## tetragonal SnGaLiSe4 (space group I-4, no. 82)
r2SCAN+rVV10 results
magnetization M: 0.00 Bohr magnetons per atom

## trigonal Ag2CaTe2 (space group P-3m1, no. 164)
r2SCAN+rVV10 results
shear modulus μ: 16 GPa
elastic modulus: 44 GPa

## hexagonal Cs2Te2 (space group P63/mmc, no. 194)
r2SCAN+rVV10 results
calculated minimum direct energy gap: 1.21 eV

## orthorhombic In5Sc3 (space group Cmmm, no. 65)
the RPA on formation and cohesion (on r2SCAN's orbitals) results
RPA atomization energy per atom: 3.42 eV per atom

## orthorhombic ordered Rb0.5Li0.5Br (space group Cmcm, no. 63)
HSE06 results
calculated minimum direct energy gap: 5.57 eV
calculated Eg^SOC: 5.46 eV

## cubic V4TaHf (space group F-43m, no. 216)
r2SCAN results
calculated density: 10.02 g cm⁻³
E_hull (compound itself excluded from the hull): 48 meV per atom
cohesive energy (E_coh): 5.52 eV per atom
D(EF): 1.48 per eV per atom

## Ti5Al2C3 (space group R-3m), (01-15) surface
r2SCAN results
E_surf: 2.24 J m-2

## monoclinic Co3Se4 (space group C2/m, no. 12)
rev-vdW-DF2 results
magnetization M: 0.00 Bohr magnetons per atom

## hexagonal Pt8LaCaB2 (space group P6/mmm, no. 191)
r2SCAN results
magnetization M: 0.00 Bohr magnetons per atom

## cubic Sc2MnO4 (space group Fd-3m, no. 227)
HSE06 results
calculated minimum direct energy gap: 4.48 eV
calculated density: 4.03 g cm⁻³
E_hull (compound itself excluded from the hull): 1 meV per atom

## η-carbide Cr3Nb3C, (110) face, spin-restricted
r2SCAN results
E_surf: 3.08 J m-2

## rhombohedral ordered PbTe0.5S0.5 (space group R-3m, no. 166)
r2SCAN+rVV10 results
magnetization M: 0.00 Bohr magnetons per atom

## defect chalcopyrite Ga2ZnTe4
the RPA on the bulk modulus (on r2SCAN's orbitals) results
bulk modulus K calculated within the RPA: 37.4 GPa
expt.: Ga2ZnTe4 (alloy, I-42m): bulk modulus = 39.8 GPa (295 K, diamond-anvil X-ray diffraction to 12.1 GPa)

## orthorhombic SnCu2Se2S (space group Cmc21, no. 36)
HSE06 results
HSE06 bulk modulus: 60 GPa
G_HSE06: 26 GPa
HSE06 Young's modulus: 69.1 GPa

## Ti2GaC MAX phase (space group P63/mmc)
r2SCAN+DMFT at 600 K with a fixed double counting results
magnetic-ion contribution to the states at the poorer edge of the DMFT gap (0 if there is no gap or a wide band sets it): 0.00 %

## monoclinic WRb2O4 (space group C2/m, no. 12)
the RPA on the volume (on r2SCAN's orbitals) results
RPA equilibrium volume: 19.81 Å^3/atom
expt.: volume = 20.38 Å³/atom (diffraction)

## hexagonal WN2 (space group P6422, no. 181)
r2SCAN results
volume per atom: 20.7 Å^3/atom
expt.: WN2 (R-3m): volume = 13.18 Å³/atom (diffraction)

## Fe8Al (space group I4/mmm), (210) surface
r2SCAN results
E_surf: 2.40 J m-2

## rhombohedral GaRh3La2 (space group R-3m, no. 166)
r2SCAN results
enthalpy of formation: -0.86 eV per atom

## AuGa (space group Pnma), (011) surface
LDA results
vacuum work function: 4.60 eV

## tetragonal CsN3 (space group I4/mcm, no. 140)
r2SCAN results
enthalpy of formation: -0.19 eV per atom
expt.: formation enthalpy = -2.4 kcal/mol (298 K)

## LiLa2MoO6 (space group P21/c)
the RPA on the spins' coupling (on r2SCAN+U's orbitals) results
remark: too small to rank the orders
FM stabilisation energy in the random-phase approximation (RPA): 1 meV per magnetic atom

## Th2Zn17-type Sm2Fe15Al2 (space group R-3m)
r2SCAN, at 300 K with vibrations results
V(300 K) from r2SCAN with phonon contributions: 14.39 Å^3/atom

## tetragonal Cu6SrAs4 (space group I4/mmm, no. 139), (107) face
r2SCAN results
E_surf: 0.59 J m-2